Calculated properties

compound	space group	system	lab value	functional	remark	heat of formation [eV/atom]
Fe3Ni3Pt8In2	Fmm2	-	-	MACE-MPA-0 (machine-learned potential)	-	-0.25
Co7Pd3	#187	-	-	r2SCAN	-	0.08
Pd4SiP	#141	-	-	PBEsol	-	-0.57
Nb8Co12GaSiGe2	P3m1	-	-	PBEsol	-	-0.40
In5Cl3I2	#12	-	-	WC	doubtful: it includes the strain energy of another functional's geometry	-0.76
K5H3F2	#12	-	-	LDA	doubtful: it includes the strain energy of another functional's geometry	-1.34
Ba2Sr2P2O	#139	-	-	optB88-vdW	-	-1.89
Sr2SnO4	#138	-	-	SevenNet-l3i5 (machine-learned potential)	-	-2.39
Ti4CrAlN2	#187	-	-	PBEsol	-	-1.05
PbTe	#194	-	PbTe (Fm-3m): formation enthalpy -70.6 kJ/mol (at 298 K)	SCAN	-	-0.37
Sc3Pd2	#123	-	-	N12	doubtful: it includes the strain energy of another functional's geometry	-0.62
Sr3Ni	P6322	-	-	PBEsol	-	0.01
CsLiCu2Br4	#23	-	-	HSE06	-	-1.21
PtAg4	#87	-	-	WC	doubtful: it includes the strain energy of another functional's geometry	0.01
YPdAuAg	#119	-	-	MS1	doubtful: it includes the strain energy of another functional's geometry	-0.66
Y6NiSi2	#189	-	-	MACE-MPA-0 (machine-learned potential)	-	-0.45
Zr5NbPt2	#115	-	-	r2SCAN-L	-	-0.52
Ta2MnFe	P4/mmm	-	-	rVV10	doubtful: it includes the strain energy of another functional's geometry	-0.22
Sb2SeTe2	#2	ultrathin sheet, 1 layer	-	MACE-MPA-0+D3(BJ) (machine-learned potential)	-	-0.10
Be2SiGePSbAs2	#1	-	-	SOGGA11	doubtful: it includes the strain energy of another functional's geometry	-0.15
Sr6NiPt	#149	-	-	HSE06	-	-0.28
HgAsP	#160	-	-	MACE-MPA-0 (machine-learned potential)	-	0.04
Y2Zn3	#63	-	-	r2SCAN	-	-0.41
TaNbPt4Al10	#65	-	-	PBEsol	-	-0.61